Task: estimate the PBEsol result for NbMoSi4 (space group Cmmm).
Answer: cell volume per atom 13.9 Å^3/atom

Q: What does PET-OMat-S (machine-learned potential) give for VFeSb (space group F-43m, #216)?
A: The cell volume per atom is 16.2 Å^3/atom.

Q: What does CHGNet 0.3.0 (machine-learned potential) give for niccolite (nickel monoarsenide) (-1.5% uniaxial strain along [0001]) (remark: without LO-TO splitting)?
A: The highest optical phonon frequency at Γ is 200 cm-1.

Q: What does PBE give for HfNiGe (space group F-43m, #216)?
A: The electron band mass is 0.64 m₀.

Q: What does PET-OMAD-S (machine-learned potential) give for MgCd2S3 (space group I-4m2, #119)?
A: The cell volume per atom is 24.0 Å^3/atom.

Q: What does PET-OMAD-S (machine-learned potential) give for GaAl2PSb2 (space group Cm)?
A: The cell volume per atom is 25.6 Å^3/atom.

Q: What does r²SCAN give for NbMo (space group Pm-3m, #221)?
A: The bulk resistivity at room temperature is 4.5 uOhm cm.

Q: What does r²SCAN give for delta-titanium dihydride?
A: The average DOS within approximately ±0.2 eV of the Fermi level is 0.553 states/eV per atom, the mean Fermi speed is 1.975 10⁵ m/s, the directionally averaged bare plasma frequency is 2.959 eV and the direction-averaged resistivity scaling figure of merit (ρ0λ) is 10.83 10⁻¹⁶ Ω m².

Task: estimate the PBEsol result for SrCAs2 (space group R-3m, #166) (remark: without LO-TO splitting).
Answer: highest optical phonon frequency at Γ 1099 cm-1

Q: What does PBEsol give for HgCd2S3 (space group P3m1, #156)?
A: The bulk modulus K is 61 GPa.

Task: estimate the PBEsol result for ordered PtGe0.5Si0.5 (space group P4/mmm, #123).
Answer: lowest zone-centre optic mode frequency (negative when imaginary) -36.70 cm-1

Task: estimate the PBEsol result for zinc-blende boron monophosphide (space group F-43m, #216).
Answer: cell volume per atom 11.5 Å^3/atom
Experiment gives BP (F-43m) a volume of 11.68 Å³/atom (diffraction).

Task: estimate the GW (G0W0@PBE) result for wurtzite MgSe (space group P63mc).
Answer: calculated bandgap energy 4.08 eV
In the lab, MgSe (zinc blende, F-43m) shows a band gap of 4.05 eV (300 K).

Task: estimate the SevenNet-0 (machine-learned potential) result for TiCu (space group Pmma, #51) (remark: doubtful: it relaxed to a cell whose proportions differ from the given one's by over 8%; without LO-TO splitting).
Answer: highest optical phonon frequency at Γ 234 cm-1

Task: estimate the PBEsol result for TaWMoN3 (space group P3m1).
Answer: elastic modulus C33 741.5 GPa, elastic modulus C44 133.9 GPa, directionally averaged bare plasma frequency 5.582 eV, basal-plane Drude plasma energy ħω_p 5.839 eV, Drude plasma frequency for light polarized along c 5.029 eV and direction-averaged resistivity scaling figure of merit (ρ0λ) 8.328 10⁻¹⁶ Ω m²

Q: What does PW91 give for rock-salt niobium(IV) carbide (+1.5% uniaxial strain along [001], other dimensions held)?
A: The calculated bandgap energy is 0.00 eV.
In the lab, unstrained NbC (Fm-3m) shows a band gap of 0 eV (a metal, no gap).

Q: What does PBE give for cristobalite-like GeSe2 (space group I-42d)?
A: The cell volume per atom is 29.5 Å^3/atom.

Q: What does PBEsol give for NaLi2P (space group Fm-3m)?
A: The electron band mass is 0.31 m₀.

Q: What does r2SCAN+D3(BJ)-ATM give for LaAuGa (space group P63/mmc, #194) (remark: without LO-TO splitting)?
A: The highest optical phonon frequency at Γ is 177 cm-1.

Q: What does PBE+D3 give for zinc-blende cadmium(II) selenide (space group F-43m, #216) (at 3 GPa)?
A: The calculated bandgap energy is 0.67 eV.
In the lab, CdSe (zincblende, F-43m) at ambient pressure shows a band gap of 1.7 eV (300 K).

Q: What does PBEsol give for zinc-blende AlP (space group F-43m) (+0.5% biaxial strain in the (001) plane) (remark: without LO-TO splitting)?
A: The highest optical phonon frequency at Γ is 433 cm-1.
Experiment gives unstrained AlP (zincblende, F-43m) a zone-centre TO phonon of 54.5 meV.

Task: estimate the GW (G0W0@PBE) result for Al2BP3 (space group P3m1) (-2.4% biaxial strain in the (0001) plane).
Answer: calculated bandgap energy 1.29 eV

Task: estimate the PBEsol result for rutile ZnF2 (space group P42/mnm) (at 3 GPa).
Answer: unit-cell parameter a 4.668 Å, c-axis lattice parameter 3.117 Å, mass per unit volume 5.056 g/cm^3, mean nearest-neighbor separation 2.002 Å, shortest F–neighbor distance in the first coordination shell 2.002 Å and longest F–neighbour distance in the first coordination sphere 2.029 Å
In the lab, ZnF2 (rutile, P42/mnm) at ambient pressure shows a density of 4.95 g/cm³ (296 K, X-ray density). In the lab, ZnF2 (tetragonal, P42/mnm) at ambient pressure shows a = 4.703, c = 3.133 Å.

Task: estimate the PBEsol result for InCuS2 (space group P3m1, #156) (remark: without LO-TO splitting).
Answer: highest optical phonon frequency at Γ 356 cm-1
In the lab, InCuS2 (I-42d) shows a highest zone-centre phonon of 328 cm⁻¹ (infrared spectroscopy).

Task: estimate the GW (G0W0@PBE) result for RbBiS2 (space group R-3m, #166).
Answer: calculated bandgap energy 2.13 eV
In the lab, it shows a band gap of 1.36 eV (300 K, thermal gap).

Task: estimate the PBEsol result for rock-salt CaSe (space group Fm-3m) (at 3 GPa).
Answer: electron band mass 0.35 m₀

Q: What does MACE-MPA-0 (machine-learned potential) give for ordered Ta0.5Nb0.5P (space group P4/mmm, #123)?
A: The bulk modulus K is 177 GPa.

Q: What does PBEsol give for AlB2-type TaB2 (space group P6/mmm)?
A: The ρ0λ within the basal plane is 5.769 10⁻¹⁶ Ω m² and the c-axis resistivity–mean free path product is 5.556 10⁻¹⁶ Ω m².

Q: What does PBEsol give for antiperovskite Sc3InC (space group Pm-3m)?
A: The vL (polycrystal) is 6.843 km s⁻¹, the transverse sound velocity vt of the polycrystalline aggregate is 4.298 km s⁻¹ and the elastic Debye temperature θD is 534.7 K.

Q: What does WC give for L12 ScRh3?
A: The calculated bandgap energy is 0.00 eV.

Q: What does PBE give for α-titanium (space group P63/mmc, #194)?
A: The cell volume per atom is 17.4 Å^3/atom.
Experiment gives it a volume of 17.66 Å³/atom (diffraction).

Q: What does PBE give for hexagonal WC (space group P-6m2) (+2.4% uniaxial strain along [0001], other dimensions held)?
A: The calculated bandgap energy is 0.00 eV.
Experimentally, unstrained WC (P-6m2) has a band gap of 0 eV (a metal, no gap).